crystal; space group; system; functional; result; measured
Au4HgTl2; No. 166; -; DFT (PBEsol); "mass density 15.41 g/cm³; electronic DOS g(EF) 0.37 per eV per atom"; -
Ta2O5; P-1; -; r2SCAN meta-GGA; cell volume per atom 13.8 Å3/atom; Ta2O5 (Pmmm): volume 12.73 Å³/atom (diffraction)
Mg2PdAg; Fm-3m; -; r2SCAN meta-GGA; "mass density 6.50 g/cm³; energy above the lowest-energy combination of other phases 7 meV atom⁻¹; cohesive energy 3.06 eV/atom; electronic DOS g(EF) 0.32 per eV per atom"; -
Sc2Mo3Si3; No. 87; -; r2SCAN+rVV10; maximum plasma frequency over all directions 2.51 eV; -
Ca4PdCd3; No. 123; -; DFT (PBEsol); line resistivity at 8 nm linewidth and 300 K (square cross-section) 19.5 μΩ cm; -
Li4ScF7; No. 216; -; r2SCAN meta-GGA; "mass density 2.31 g/cm³; energy above the lowest-energy combination of other phases 21 meV atom⁻¹; cohesive energy 4.89 eV/atom"; -
YMg2InTe4; No. 160; -; r2SCAN+rVV10; theoretical band gap 1.16 eV; -
NaBiSn2Te4; P2/m; -; r2SCAN+rVV10; net magnetic moment μ 0.00 μB per atom; -
Ac2CdH2; No. 139; wavelength: 633, thickness: 10; r2SCAN, for the best-conducting or the mean polarisation; energy of the lowest-lying plasmon mode for the most conducting or the mean polarization 9.18 eV; -
K2HgSe2; No. 55; -; HSE06 hybrid DFT; theoretical band gap 2.60 eV; -
CuSnTaS5; P21/m; -; r2SCAN, averaged at 300 K; average effective mass of holes 1.28 m_0; -
titanite-type CaTiGeO5; No. 14; -; r2SCAN with independent particles and HSE06's gap, at long wavelengths; "long-wavelength birefringence in the independent-particle approximation 0.138; static refractive index in the independent-particle approximation 1.97"; -